BaIn2P2 (P21/m): calculated and measured properties

Volume
- calculated, r2SCAN+rVV10: 27.21 Å³/atom
- calculated, HSE06: 27.57 Å³/atom
- calculated, r2SCAN: 27.75 Å³/atom
- experiment: 26.92 Å³/atom (90 K, diffraction)